Calculated properties

MgO₂Zn (P4̄m2, tetragonal) by SevenNet-0 (machine-learned potential) -> V/N 12.4 Å^3/atom
rocksalt CTa (Fm3̄m, cubic), neutral O interstitial (Oᵢ), 32-site supercell, μ_C at the C-rich limit by MACE-MPA-0 (machine-learned potential) -> defect formation energy 2.45 eV
MgN₄Si₂Zn (P2₁, monoclinic), S incorporated on the N sublattice (SN) (site 2 of 4), 1/16 substitution by MACE-MPA-0 (machine-learned potential) -> substitution energy 1.62 eV
Bi₃SbSe₃Te₃, 2D sheet by DFT (LDA) -> VBM depth below vacuum 5.61 eV
TaNbVN3 (P3m1) by LAK -> density of states within about 0.4 eV of the Fermi energy 0.091 states/eV per atom
Al₆NiPt₃ (P3m1, trigonal), Pd incorporated on the Pt sublattice (PdPt) (site 2 of 3), 1/9 substitution by MACE-MPA-0 (machine-learned potential) -> substitution energy 0.58 eV
Cu5Zn2 (C2/m), (001) surface, 11.6 Å film by DFT-PBEsol -> density of states within about 0.2 eV of the Fermi energy 0.337 states/eV per atom
SSeZr (P3m1, trigonal), 2D sheet, 2-layer by MACE-MPA-0+D3(BJ) (machine-learned potential) -> cleaving energy 0.44 J m-2
TaMoCN (P-6m2), B substituting for C, 12.5% B by DFT (r2SCAN) -> density of states within about 0.4 eV of the Fermi energy 0.431 states/eV per atom
Si₄TiV (P2₁/m, monoclinic) by DFT (LDA) (remark: doubtful: it includes the strain energy of another functional's geometry) -> heat of formation -0.51 eV/atom
AlAs₂Ga₃Sb₂ (P3m1, trigonal), neutral missing Ga atom (VGa) (next to 1 As and 3 Sb), 32-atom supercell by DFT (LDA) -> average outward displacement of the defect's nearest neighbors -0.327 Å, largest displacement of a host atom 0.361 Å
LaCu2InO4 (C2/m) by DFT (r2SCAN) -> Debye temperature from elastic constants 290.2 K
CdHgSe₃Zn (112̄0) (P3m1, trigonal), 4.3 Å thick film by hybrid DFT (HSE06) -> calculated minimum vertical band gap 2.549 eV
InGa3As4 (Amm2), Sn substituting for Ga (site 1 of 2), 1 in 12 by DFT (LDA) -> calculated energy gap between occupied and unoccupied states 0.000 eV
As₂GaIn₄Sb₃ (010) (Cm, monoclinic), 6.7 Å thick film by DFT-PBEsol -> electron affinity (EA) 4.55 eV
Al2AsSb (P1), Si substituting for As (site 3 of 3), 1 in 6 by PBE+D3 (remark: doubtful: it includes the strain energy of another functional's geometry) -> substitution energy 1.59 eV
2H-S₂W (P6₃/mmc, hexagonal), 2D sheet, 4-layer by rev-vdW-DF2 -> VBM depth below vacuum 5.38 eV [observed: S2W (R3m): ionisation energy = 5.74 eV (film, 1 layer)]
thortveitite-type As₂Mg₂O₇, Bi incorporated on the As sublattice (BiAs), 1/6 substitution by DFT-PBE -> lattice parameter a 6.698 Å, cell parameter along the b axis 8.696 Å, unit-cell parameter c 4.992 Å, ⟨d⟩ from the doped site to its 4 NNs 2.010 Å, change in average atomic volume 4.230 %
3C-AlN (110), 9.3 Å thick film by DFT (r2SCAN) -> VBM depth below vacuum 5.90 eV [observed: AlN (P63mc): ionisation energy = 9.5 eV (air-exposed epitaxial film, unchanged after sputter and anneal, synchrotron ARUPS)]
AlGa₂N₃ (100) (Imm2, orthorhombic), 4.7 Å thick film by DFT-PBEsol -> VBM depth below vacuum 5.48 eV
AlClH₆O₄ (C2/c, monoclinic), Se incorporated on the Cl sublattice (SeCl), 1/4 substitution by DFT-PBEsol -> lattice parameter a 8.753 Å, cell parameter along the b axis 12.99 Å, unit-cell parameter c 5.161 Å, ⟨d⟩ from the doped site to its 6 NNs 2.271 Å, change in average atomic volume 1.206 %
GaIn₃P₄ (P4̄3m, cubic) by DFT-PBEsol -> hole eff. mass (directional harmonic avg.) 0.147 m_e, largest normal-mode wavenumber at the simulation cell's Brillouin-zone center 327.1 1/cm, ΔE_mix vs. F4̄3m GaP and F4̄3m InP 16.01 meV/atom
K2NiF4-type CrO₄Sr₂ (001), 6.4 Å thick film by DFT-PBE -> vacuum work function 2.67 eV
InGaAlAs3 (P3m1), neutral As-on-Ga antisite, 24-atom cell by DFT-PBE -> calculated energy gap between occupied and unoccupied states 0.000 eV